Simulation summary

Compound, Symmetry, Case, Method, Remark, Result, measured
KBr3, "P-1, no. 2", -, DFT (r2SCAN), -, theoretical E_g (direct) 1.981 eV, -
RhInNa2Cl6, "R3, no. 146", using the Na2LiRhCl6 cell parameters, optB88-vdW, -, maximum spin magnetic moment on a single atom 1.617 Bohr magnetons, -
Mn2V3TaTi4, "Amm2, no. 38", uniaxial strain ε = +3% along [100], DFT (PBEsol), -, density of states within about 0.2 eV of the Fermi energy 1.499 states/eV per atom, -
MoZrN, "P4/nmm, no. 129", uniaxial strain ε = +1% along [110], DFT (LDA), -, density of states within about 0.2 eV of the Fermi energy 0.431 states/eV per atom, -
Sr2GeO4, "Ama2, no. 40", -, DFT (r2SCAN), -, cell length a 7.915 Å; unit-cell parameter b 9.330 Å; c-axis length 5.881 Å; mass density 4.770 g/cm^3; mean NN distance 1.940 Å, -
MoZnO4, "P2/c, no. 13", uniaxial strain ε = +3% along [001], MACE-MPA-0 (machine-learned potential), -, strain energy 4.611 meV/atom; uniaxial stress σ (positive in tension) 4.344 GPa, -
FeSi-type RuSi, P213, +0.5% uniaxial strain along [110], DFT (PBEsol), -, theoretical bandgap energy 0.21 eV, unstrained RuSi (P213): band gap = 0.26 eV (electrical transport)
antiperovskite Mg3NAs, -, -, DFT (r2SCAN), -, theoretical bandgap energy 2.06 eV, -
SnCuHf, "P63mc, no. 186", uniaxial strain ε = -1% along [1-100], hybrid DFT (HSE06), -, density of states within about 0.2 eV of the Fermi energy 0.239 states/eV per atom; strain energy 1.019 meV/atom; uniaxial stress σ (positive in tension) -1.727 GPa, -
InLa5, "P4/mmm, no. 123", -, SevenNet-0 (machine-learned potential), doubtful: it relaxed to a cell whose proportions differ from the given one's by over 8%, isotropic shear modulus μ (Hill approximation) 3.36 GPa; Young's modulus E in the Hill approximation 9.72 GPa; elastic stiffness constant C11 35.83 GPa; elastic stiffness constant C12 31.47 GPa; elastic stiffness constant C13 30.30 GPa; elastic stiffness constant C33 30.90 GPa, -
MgCdSi2P4, I-4, -, DFT (PBEsol), -, static dielectric constant 12.2, -
AgMgSrSi2, "I-4m2, no. 119", -, DFT (PBEsol), -, ΔH_f -0.39 eV per atom, -
Al3Cu3SiSe8, "P-4, no. 81", -, hybrid DFT (HSE06), without LO-TO splitting, highest optical phonon frequency at Γ 442 1/cm, -
CuSn2GaO4, C2/m, +1% uniaxial strain along [001], optB88-vdW, -, strain energy 0.615 meV/atom; uniaxial stress σ (positive in tension) 1.347 GPa, -
KCsH2, "R3m, no. 160", -, DFT (r2SCAN), -, theoretical E_g (direct) 3.152 eV, -
AlIn4As3Sb2, "R3m, no. 160", -0.75% (0001) biaxial strain, MACE-MPA-0 (machine-learned potential), -, volume per atom 30.6 A^3/atom, -